{"formula": "Co2Pt3Si10", "sg": "I4/mmm", "case": "at 4.5 GPa", "xc": "PET-MAD-S 1.6 (machine-learned potential)", "mean atomic volume [Å³ per atom]": 14.1}
{"formula": "β-CsCl", "case": "at a pressure of 2 GPa", "xc": "LAK", "mean atomic volume [Å³ per atom]": 38.6, "experiment": "CsCl (Fm-3m) at ambient pressure: volume = 43.24 Å³/atom (diffraction)"}